Simulation summary

We ran DFT-PBEsol on the (100) face of half-Heusler MgCuSb (F-43m) and found that its E_surf is 0.93 J m-2.
When CO2 (C2) is calculated with optB86b-vdW, the total magnetic moment per atom is 0.00 Bohr magnetons per atom.
When intermetallic Mn4Fe5 (P4/nmm) is calculated with DFT-r2SCAN, the volume per atom is 13.0 Å^3/atom.
When the (103) surface of MnRu2Ga2Ge (P4mm) is calculated with DFT-r2SCAN, the E_surf is 1.27 J m-2.
When the (103) surface of Na2YbMgS3 (Pnma) is calculated with DFT-r2SCAN, the work function is 2.79 eV.
When Fe4Mo2O9 (P-1) is calculated with r2SCAN+U, the μ₀M (noncollinearity allowed) is 0.44 T and the net magnetisation per magnetic atom with non-collinear spins allowed is 1.03 μ_B.
When the zinc indium tin oxide ZnIn2SnO6 (Pcca) is calculated with r2SCAN+rVV10, the computed lowest direct bandgap is 1.56 eV.
We ran DFT-r2SCAN on the tantalum vanadium nitride Ta2VN5 (C2/m) and found that its volume per atom is 12.1 Å^3/atom.
We ran r2SCAN+U+rVV10 on the cobalt hafnium tin oxide Co2HfSnO6 (R3) and found that its density is 7.50 g/cm³ and its signed distance to the hull of all other phases (positive above) is 31 meV/atom.
When MgNiZrO4 (P2) is calculated with r2SCAN+U, the formation energy from the elements is -2.84 eV per atom.
When AuGe2BO6 (P1) is calculated with DFT-r2SCAN, the density is 6.53 g/cm³, the signed distance to the hull of all other phases (positive above) is 55 meV/atom, the crystal binding energy relative to isolated atoms is 5.13 eV per atom and the density of states at the Fermi energy is 0.01 per eV per atom.
When the zirconium aluminum antimonide Zr2AlSb2 (Immm) is calculated with r2SCAN+rVV10, the density is 6.78 g/cm³, the signed distance to the hull of all other phases (positive above) is 156 meV/atom, the crystal binding energy relative to isolated atoms is 4.83 eV per atom and the density of states at the Fermi energy is 0.52 per eV per atom.
We ran DFT-r2SCAN on YTiN (Cmm2) and found that its formation energy from the elements is -1.35 eV per atom.
When Co2TeBr2 (I-4m2) is calculated with r2SCAN+rVV10, the bulk elastic modulus is 23 GPa.
We ran DFT-r2SCAN on the barium yttrium titanium oxide BaY2TiO6 (Cmcm) and found that its volume per atom is 13.9 Å^3/atom.
We ran r2SCAN+U on Ti2RuO6 (Cmmm) and found that its volume per atom is 10.5 Å^3/atom.
We ran DFT-r2SCAN on YCoIn2 (P2/m) and found that its bulk elastic modulus is 73 GPa.
When Ti5SiSb2 (Cmcm) is calculated with DFT-r2SCAN, the formation energy from the elements is -0.63 eV per atom.
When the molybdenum nitride Mo5N4 (Cm) is calculated with DFT-r2SCAN, the total magnetic moment per atom is 0.00 Bohr magnetons per atom.
When intermetallic YPt4In2 (I4/mmm) is calculated with DFT-r2SCAN, the bulk elastic modulus is 155 GPa.
We ran r2SCAN+rVV10 on zirconium dicarbonate (P2_1/c) and found that its volume per atom is 12.2 Å^3/atom.
We ran r2SCAN+rVV10 on the (116) surface of HgGeSb2 (I-42d) and found that its E_surf is 0.52 J m-2.
We ran DFT-r2SCAN on indium metal (P6/mmm) (without spin polarization) and found that its volume per atom is 27.1 Å^3/atom. In experiments on In (I4/mmm), the volume is 26.14 Å³/atom (diffraction).
When the bismuth tungsten oxide Bi2WO7 (Cc) is calculated with r2SCAN+rVV10, the density is 7.62 g/cm³, the signed distance to the hull of all other phases (positive above) is 212 meV/atom and the crystal binding energy relative to isolated atoms is 4.85 eV per atom.
We ran r2SCAN+U on Cu5FeAl2Cr2O10 (C2/m) (remark: the magnetic order is undecided) and found that its total magnetic moment per atom is 0.05 Bohr magnetons per atom.
When BaGe2NbN5 (P63mc) is calculated with DFT-r2SCAN, the formation energy from the elements is -0.68 eV per atom.
When the (100) surface of Mg3SbN (Pm-3m) is calculated with DFT-r2SCAN (remark: may be polar), the E_surf is 1.17 J m-2.
When the copper manganese oxide CuMn3O4 (C2/m) is calculated with r2SCAN+U, the volume per atom is 12.5 Å^3/atom.
When the ruthenium carbide Ru7C (P-6m2) (without spin polarization) is calculated with DFT-r2SCAN, the computed band-gap energy is 0.00 eV.
We ran HSE06 fit to orders, Monte Carlo on cobalt metaborate (C2/c) (transition: Néel) and found that its T_N (HSE06, fit to magnetic configurations) is 27 K.
We ran DFT-r2SCAN on the (331) surface of BaI2 (Fm-3m) and found that its E_surf is 0.17 J m-2.
We ran r2SCAN+rVV10 on the scandium tin telluride Sc2SnTe5 (P-1) and found that its total magnetic moment per atom is 0.00 Bohr magnetons per atom.